DFT results

## Ta$_4$Cr$_2$C$_3$ (P3m1)
r2SCAN results
a-axis length: 3.043 Å
lattice parameter c: 14.00 Å
crystallographic density D$_x$: 12.77 g/cm^3
mean distance to the closest neighbouring atom: 2.096 Å

## PtF$_4$ (I4$_1$md), +1.5% uniaxial strain along [110], other dimensions held
BLYP results
calculated band gap: 1.02 eV

## alpha-N (Pa-3), -2.4% uniaxial strain along [110]
DD-RSH-CAM results
calculated E$_g$^dir: 15.03 eV
observed: N2 (Pa-3): optical gap = 8.5 eV (film, 6 K, VUV absorption)

## Fe$_3$Ni$_7$ (C2/m)
r2SCAN results
density of states within about 0.2 eV of the Fermi energy: 0.643 states/eV per atom
spin polarization P close to the Fermi level: -56.00 %
max. atomic spin moment m$_s$: 3.188 μB

## NbTa2Fe3 (P4/mmm)
r2SCAN results
cell volume per atom: 14.4 A^3/atom

## L21 Co$_2$FeGe
PBEsol results
cell volume per atom: 11.3 A^3/atom

## PtPdNi2SiGe3 (Pm), -2.4% uniaxial strain along [001]
optB88-vdW results
calculated band gap: 0.00 eV

## SrMg$_2$Co$_4$Si$_4$ (I$\bar{4}$2m), at 5 GPa
TM results
density of states within about 0.4 eV of the Fermi energy: 0.506 states/eV per atom

## Hg3Zn5S7Se (P3m1)
PBE0@PBE results
calculated E$_g$^dir: 1.890 eV

## SrScAg$_2$Ga$_2$ (P$\bar{3}$m1)
r2SCAN results
ΔH$_f$: -0.47 eV per atom

## Ru$_5$Ni$_2$Si$_4$ (P3m1), on the lattice of Ru5Ni2Ge4
PBEsol results
magnetic moment: 0.04 μB per atom

## Hf$_5$ZrS$_2$ (C2)
r2SCAN results
crystallographic density D$_x$: 10.48 g/cm^3
mean distance to the closest neighbouring atom: 2.442 Å
a-axis length: 10.13 Å
length of lattice vector b: 5.839 Å
lattice parameter c: 6.519 Å
conventional-cell β: 120.6 °